DFT results

Compound; Space group; System; Method; Remark; Result; measured
CuRh2Se4; Fd-3m; ε_biax = -2.25% in the (100) plane; r2SCAN; -; mean atomic volume 19.2 Å³ per atom; -
W4CoAl3; Cm; -; r2SCAN; -; "crystal density 12.26 g/cm³; avg. NN distance rNN 2.625 Å; lattice constant a 9.549 Å; lattice parameter b 3.215 Å; c-axis lattice parameter 8.630 Å; β (conventional cell) 116.5 °"; -
SiSn; P63mc; -; SCAN; -; calculated minimum direct band gap 0.399 eV; -
MnCo2Zn; R-3m; -; SOGGA11; "not the ground state; doubtful: it includes the strain energy of another functional's geometry"; ΔHf 0.03 eV atom⁻¹; -
Ir2Ta; Pnma; -; PBEsol; -; bulk elastic modulus 325 GPa; -
Ni5CdAs; P4/mmm; -; PBEsol; -; calculated Eg 0.00 eV; -
ThRhAs; F-43m; -; r2SCAN; -; "single-crystal elastic constant C44 25.68 GPa; νH 0.381; longitudinal wave velocity of the polycrystalline aggregate 4.179 km s⁻¹; vt (polycrystal) 1.832 km s⁻¹; ΘD (elastic) 217.0 K"; -
C12H16CdN2O8; C2/m; external pressure of 3 GPa; r2SCAN+D3(BJ)-ATM; -; mean atomic volume 8.4 Å³ per atom; C12H16CdN2O8 (C2/m) at ambient pressure: volume = 9.86 Å³/atom (293 K, diffraction)
C3H9ClSi; P21/m; external pressure of 1.5 GPa; r2SCAN+D3(BJ); doubtful; me* 1.06 m_0; -
Ag4In2Sn; R-3m; -; PBEsol; -; "crystal density 9.337 g/cm³; avg. NN distance rNN 2.898 Å; lattice constant a 3.174 Å; c-axis lattice parameter 47.69 Å; average nearest-neighbor distance at the 6-coordinate Ag site 2.907 Å"; -
half-Heusler TaIrGe; -; -; r2SCAN; -; "lattice constant a 5.984 Å; crystal density 13.82 g/cm³; avg. NN distance rNN 2.591 Å"; a = 5.966 Å (cubic half-Heusler (LiAlSi-type), powder XRD)
Be2SSe; I-42d; -3% biaxial (100) strain at constant perpendicular cell length; DD-RSH-CAM; -; calculated Eg 3.81 eV; -
RuRh2Ga3; P4/mmm; -; MACE-MPA-0 (machine-learned potential); without LO-TO splitting; highest Γ-point phonon frequency 210 1/cm; -
RhIn2; Fm-3m; -; r2SCAN; -; "crystal density 8.747 g/cm³; avg. NN distance rNN 2.737 Å; lattice constant a 6.321 Å; average nearest-neighbor distance at the 8-coordinate Rh site 2.737 Å"; -
Sc2In2Al3N7; Cm; -2.4% uniaxial strain along [010], other dimensions held; PBEsol; -; "hole conductivity effective mass (directional harmonic mean) 1.086 m_0; E_strain 7.060 meV atom⁻¹; σ_uniaxial (tensile > 0) -9.134 GPa"; -
Ti4TaC5; I4/m; external pressure of 15 GPa; r2SCAN; -; density of electronic states g(E) within roughly 0.2 eV on either side of the Fermi level 0.192 states/eV per atom; -
SmMn4Cu3O12; Im-3; -; PBE+U; 4f levels left out; calculated gap between occupied and unoccupied bands at the sampled k-points (may overestimate the band gap, reported as 0 below 0.1 eV) 0.00 eV; -
Co3Pt2PdNi2; Pmmm; -; PBEsol+DMFT; -; "highest long-lived on-site d-electron moment in the paramagnetic (PM) phase 1.429 μB; max. instantaneous d moment 1.832 μB; mass enhancement factor 3.084"; -
Sc2CoGaGe; C2/m; -; r2SCAN; -; mean atomic volume 17.1 Å³ per atom; -
xenon difluoride (XeF2); I4/mmm; uniaxially strained by -1.5% along [001]; r2SCAN+D3(BJ); -; calculated minimum direct band gap 3.260 eV; -
CdInGaGeN4; I-4; -; HSE06; -; me* 0.15 m_0; -
CaIr2Ga2; P4/mbm; -; PET-MAD-S 1.6 (machine-learned potential); -; "single-crystal elastic constant C44 61.39 GPa; νH 0.311; longitudinal wave velocity of the polycrystalline aggregate 4.550 km s⁻¹; vt (polycrystal) 2.381 km s⁻¹; ΘD (elastic) 313.9 K"; -
cubic BTO; -; ε_biax = -0.8% in the (001) plane; GW (G₀W₀@PBE); -; calculated Eg 3.05 eV; unstrained BaTiO3 (Pm-3m): band gap = 3.41 eV (thermal gap from high-temperature equilibrium conductivity (above 600 C), conductivity minimum vs PO2)
Zr2MoAg; P4/mmm; -; LAK; -; "density of electronic states g(E) within roughly 0.2 eV on either side of the Fermi level 0.790 states/eV per atom; average electron speed at the Fermi level 4.048 10⁵ m/s"; -
C3Te8; P-1; -; HSE06+D3; -; mean atomic volume 30.8 Å³ per atom; -
Zr3AlC; Pm-3m; +1% biaxial strain in the (001) plane; PET-OMat-S (machine-learned potential); -; "E_strain 3.013 meV atom⁻¹; mean in-plane stress σ∥ (positive = tensile) 2.584 GPa"; -
Pd5Ag; C2/m; ε_biax = -1% in the (001) plane; HISS; -; density of electronic states g(E) within roughly 0.2 eV on either side of the Fermi level 0.970 states/eV per atom; -
Ba2AuN; R3m; -; r2SCAN; -; "hole conductivity effective mass (directional harmonic mean) 1.199 m_0; Hill-averaged shear modulus GH 15.86 GPa; VRH Young's modulus 41.98 GPa; E − E(R-3m) 3.54 meV atom⁻¹; νH 0.324"; -
B3Al5As3Bi5; R3m; -; PET-MAD-S 1.6 (machine-learned potential); -; "single-crystal elastic constant C44 32.01 GPa; νH 0.259; longitudinal wave velocity of the polycrystalline aggregate 4.121 km s⁻¹; vt (polycrystal) 2.349 km s⁻¹; ΘD (elastic) 267.8 K"; -
Ni4SnSb; P4mm; applied [001]–[110] shear of +4.5%; PBEsol+SOC; -; calculated Eg 0.00 eV; -
Ga4N2PAs; Pmm2; -; vdW-DF-cx; doubtful: it relaxed to a cell whose proportions differ from the given one's by over 8%; mean atomic volume 19.2 Å³ per atom; -
LaPt4Ag; F-43m; -; PBEsol; -; mean atomic volume 18.1 Å³ per atom; -